* orthorhombic ZrSPo [#62], +2% uniaxial strain along [100]: r²SCAN+D3(BJ) lattice constant a 6.760 Å, lattice constant b 3.846 Å, lattice constant c 13.26 Å, density 6.402 g/cm³, mean distance to the nearest neighbour 2.699 Å, shortest distance from Zr to its first shell of neighbours 2.540 Å
* monoclinic Sc5Ga3N8 [#10]: HSE06 hybrid DFT lattice constant a 5.354 Å, lattice constant b 6.247 Å, lattice constant c 5.413 Å, density 5.321 g/cm³, mean distance to the nearest neighbour 2.179 Å, β of the conventional cell 109.8 °
* trigonal ScTa6Nb2 [#164], -1% uniaxial strain along [11-20]: r2SCAN meta-GGA lattice constant a 4.711 Å, lattice constant c 8.748 Å, density 13.10 g/cm³, mean distance to the nearest neighbour 2.811 Å, shortest distance from Nb to its first shell of neighbours 2.756 Å, longest distance from Nb to its first shell of neighbours 2.926 Å
* tetragonal Sc2Ti2Ni7Pd5 [#121], +1.5% biaxial strain in the (001) plane: r2SCAN meta-GGA lattice constant a 5.395 Å, lattice constant c 14.88 Å, density 8.652 g/cm³, mean distance to the nearest neighbour 2.626 Å, shortest distance from Ni to its first shell of neighbours 2.602 Å, longest distance from Ni to its first shell of neighbours 2.743 Å
* orthorhombic TiAlMo5 [#42], at 6 GPa: r2SCAN meta-GGA lattice constant a 3.154 Å, lattice constant b 4.425 Å, lattice constant c 30.46 Å, density 8.666 g/cm³, mean distance to the nearest neighbour 2.675 Å, shortest distance from Mo to its first shell of neighbours 2.638 Å
* trigonal SrTiV2O8 [#164], +3.6% biaxial strain in the (11-20) plane: HSE06 hybrid DFT lattice constant a 5.604 Å, lattice constant c 6.971 Å, density 3.302 g/cm³, mean distance to the nearest neighbour 1.793 Å, shortest distance from V to its first shell of neighbours 1.629 Å, longest distance from V to its first shell of neighbours 1.745 Å
* monoclinic Fe6Al2GaB6 [#12]: DFT (PBEsol) lattice constant a 6.309 Å, lattice constant b 10.97 Å, lattice constant c 4.031 Å, density 6.507 g/cm³, mean distance to the nearest neighbour 1.993 Å, β of the conventional cell 106.6 °
* Co2Ni2Cu3 [Imm2], -0.5% uniaxial strain along [001]: r2SCAN meta-GGA lattice constant a 2.469 Å, lattice constant b 3.657 Å, lattice constant c 17.07 Å, density 9.179 g/cm³, mean distance to the nearest neighbour 2.429 Å, shortest distance from Cu to its first shell of neighbours 2.414 Å
* C10H6Br2AgI4N2 [P-1]: r²SCAN+D3(BJ) lattice constant a 6.691 Å, lattice constant b 8.750 Å, lattice constant c 8.781 Å, density 3.379 g/cm³, mean distance to the nearest neighbour 1.475 Å, shortest distance from Br to its first shell of neighbours 2.615 Å
* high-pressure orthorhombic FeP4: HSE06 hybrid DFT lattice constant a 4.973 Å, lattice constant b 10.17 Å, lattice constant c 5.510 Å, density 4.286 g/cm³, mean distance to the nearest neighbour 2.169 Å [measured: a = 5.005, b = 10.213, c = 5.53 Å (diffraction, on the paper's own axes), density 4.22 g/cm³ (orthorhombic high-pressure (p), 298 K, X-ray density)]
* orthorhombic Mo3Co3Pt2 [#25]: DFT (PBEsol) lattice constant a 4.736 Å, lattice constant b 4.831 Å, lattice constant c 4.774 Å, density 12.99 g/cm³, mean distance to the nearest neighbour 2.440 Å
* orthorhombic AlIn2Sb3 [#44], +1% uniaxial strain along [100]: r2SCAN meta-GGA lattice constant a 6.038 Å, lattice constant b 35.48 Å, lattice constant c 6.066 Å, density 6.357 g/cm³, mean distance to the nearest neighbour 2.921 Å, shortest distance from Al to its first shell of neighbours 2.806 Å
* LaCuO3 [Ama2]: DFT (PBEsol) lattice constant a 5.408 Å, lattice constant b 12.65 Å, lattice constant c 3.985 Å, density 6.101 g/cm³, mean distance to the nearest neighbour 1.949 Å
* orthorhombic NbMoWReSe8 [#25], -0.75% biaxial strain in the (010) plane: r²SCAN+D3(BJ) lattice constant a 3.337 Å, lattice constant b 12.69 Å, lattice constant c 5.740 Å, density 8.135 g/cm³, mean distance to the nearest neighbour 2.520 Å, shortest distance from Se to its first shell of neighbours 2.495 Å
* tetragonal Y2CoNi4Si3 [#115], at 2 GPa: DFT (PBEsol) lattice constant a 3.876 Å, lattice constant c 9.442 Å, density 6.507 g/cm³, mean distance to the nearest neighbour 2.417 Å, shortest distance from Si to its first shell of neighbours 2.272 Å, longest distance from Si to its first shell of neighbours 2.295 Å
* HfTa3Nb3C7 [R3m], at 7.5 GPa: r2SCAN meta-GGA lattice constant a 3.155 Å, lattice constant c 54.09 Å, density 11.58 g/cm³, mean distance to the nearest neighbour 2.220 Å, shortest distance from Ta to its first shell of neighbours 2.207 Å, longest distance from Ta to its first shell of neighbours 2.230 Å